Calculated properties

Task: estimate the PBEsol result for tetragonal Ba₈P₄OH₂ (I4/mmm) (remark: doubtful).
Answer: atomic volume 29 Å^3/atom

Task: estimate the PBE result for orthorhombic TiSnS₄ (Imma) (at 4 GPa).
Answer: atomic volume 21 Å^3/atom

Task: estimate the PBE result for orthorhombic HfNbTi₂Si₄ (Pmm2) (at 6 GPa).
Answer: atomic volume 15 Å^3/atom

In the lab, PdMg3 (P63cm) shows a volume of 19.39 Å³/atom (293 K, diffraction).
Q: What does PET-OMat-S (machine-learned potential) give for cubic PdMg₃ (Pm3̄m)?
A: The atomic volume is 19 Å^3/atom.

Q: What does r²SCAN give for trigonal ordered CuIn₀.₅Al₀.₅Se₂ (P3̄m1)?
A: The atomic volume is 24 Å^3/atom.

Task: estimate the PBEsol result for monoclinic HfNiGeSi (Pm) (-1.2% biaxial strain in the (001) plane).
Answer: atomic volume 15 Å^3/atom

Q: What does PBEsol give for PtPdNi2Si4 (Pm)?
A: The atomic volume is 13 Å^3/atom.

Task: estimate the r²SCAN result for tetragonal TiWAl₂ (I4/mmm).
Answer: atomic volume 15 Å^3/atom